In3GaSe2S2 (P3m1), -2% biaxial strain in the (0001) plane; r²SCAN+rVV10 (remark: without LO-TO splitting); highest Γ-point phonon frequency 306 1/cm
L12 Fe$_3$Pd, spins ferromagnetic; DFT (PBEsol); magnetic moment per atom 2.09 Bohr magnetons per atom
wurtzite BP (P63mc), at 10 GPa; GFN1-xTB (tight binding); volume 11.3 Å³ per atom [measured: BP (F-43m) at ambient pressure: volume = 11.68 Å³/atom (diffraction)]
Li$_2$AgSn (F$\bar{4}$3m, cubic); MACE-MPA-0 (machine-learned potential); ΔE$_f$ -0.38 eV per atom
In$_2$Al$_3$P$_2$As$_3$ (R3m, rhombohedral); DFT (PBEsol); harmonic mean of the directional hole effective masses 0.222 m0
CuW (P4/mmm, tetragonal); DFT (r2SCAN) (remark: without LO-TO splitting); highest Γ-point phonon frequency 246 1/cm
Ge$_7$Si (Pmm2, orthorhombic), -1.5% biaxial strain in the (100) plane; GFN1-xTB (tight binding); strain-induced change in total energy 4.462 meV atom⁻¹; half-trace of the in-plane stress tensor (compression negative) -1.930 GPa
Pb$_2$ZrSnO$_6$ (Cm, monoclinic), +2.4% biaxial strain in the (001) plane; DFT (PBEsol); CBM effective mass 0.36 m0
SnSi$_{11}$ (R3, rhombohedral), +4.5% biaxial strain in the (0001) plane, other dimensions held; GFN1-xTB (tight binding); strain-induced change in total energy 47.56 meV atom⁻¹; half-trace of the in-plane stress tensor (compression negative) 6.481 GPa
GaAlN$_2$ (Cm, monoclinic); MACE-MPA-0+D3(BJ) (machine-learned potential); ΔE$_f$ -1.09 eV per atom
Hf$_3$Si$_3$N$_8$ (R3, rhombohedral); revPBE; harmonic mean of the directional hole effective masses 1.530 m0
TaNbGa6 (P4/mmm), +1.5% biaxial strain in the (001) plane; DFT (LDA); DOS within ~0.2 eV of E$_F$ 0.186 states/eV per atom
TiSnSe4 (P-3m1); SCAN; DOS within ~0.2 eV of E$_F$ 0.118 states/eV per atom
HfCuTeSe (R3m), at 8 GPa; DFT (PBE); calculated energy gap 0.00 eV
ZrWN2 (P-3m1); PET-OMat-S (machine-learned potential); softest optical mode frequency at q = 0 (negative if unstable) 131.6 1/cm
CuPt-type InGaAs$_2$; DFT (PBE); volume 26.7 Å³ per atom
ZrTiSi$_2$ (P2$_1$/m, monoclinic), -1.5% biaxial strain in the (100) plane; DFT (PBEsol); maximum distance from Si to its first-shell neighbors 2.860 Å; strain along the (100) plane normal 0.811 %
Cu$_2$TeSe (P$\bar{6}$m2, hexagonal); MS2; volume 18.0 Å³ per atom
HfTi$_6$N$_7$ (C2/m, monoclinic), -2.4% uniaxial strain along [001]; DFT (r2SCAN); maximum distance from N to its first-shell neighbors 2.197 Å; average Poisson strain 0.635 %
thallium monotelluride (I4/mcm, tetragonal), -1% biaxial strain in the (100) plane; DFT (PBEsol) (remark: doubtful); DOS within ~0.4 eV of E$_F$ 0.248 states/eV per atom
elemental rhodium (Fm$\bar{3}$m, cubic); DFT (r2SCAN); cell parameter a 3.805 Å; density 12.41 g cm⁻³; average distance from each atom to its closest neighbor 2.690 Å; minimum first-shell coordination distance d$_{min}$ of Rh 2.690 Å; maximum distance from Rh to its first-shell neighbors 2.690 Å [measured: a = 3.804 Å (cF4), density = 12.44 g/cm³ (at STP)]
zirconium(IV) selenide, sheet; DFT (PBE); in-plane ⟨Y$_{2D}$⟩ 61.45 N/m
V4C (Pm-3m); PET-MAD-S 1.6 (machine-learned potential); volume 12.4 Å³ per atom
MnFe (Pm-3m); DFT (PBEsol); volume 10.7 Å³ per atom
wurtzite cadmium(II) selenide (P6$_3$mc, hexagonal); DFT (r2SCAN); calculated smallest valence-to-conduction band gap at the same k-point 1.087 eV [measured: band gap = 1.74 eV (α, 298 K)]
Ti2SiSn (Pmmm), on the lattice of Ti2SiGe; DFT (LDA) (remark: doubtful); ⟨v$_F$⟩ 3.674 10⁵ m/s
delafossite copper indium oxide, -1.6% biaxial strain in the (11-20) plane; DFT (PBEsol); softest optical mode frequency at q = 0 (negative if unstable) 121.5 1/cm
Pb2FeI6 (Fm-3m); DFT (LDA) (remark: doubtful); DOS within ~0.2 eV of E$_F$ 0.395 states/eV per atom
SiSn (P$\bar{6}$m2, hexagonal); DFT (r2SCAN); Θ$_D$ (elastic) 333.2 K
VSnTe$_4$ (P3m1, trigonal), no spin; optB88-vdW; calculated energy gap 0.00 eV
Fe$_4$WTeO$_{12}$ (Cmmm, orthorhombic), on the lattice of Fe4TeSeO12; DFT (PBEsol); average distance from each atom to its closest neighbor 1.873 Å; ⟨d⟩ from the W site to its 6 NNs 1.920 Å
Pd$_2$PtNi$_5$ (P4/mmm, tetragonal); SevenNet-l3i5 (machine-learned potential); bulk modulus K 186 GPa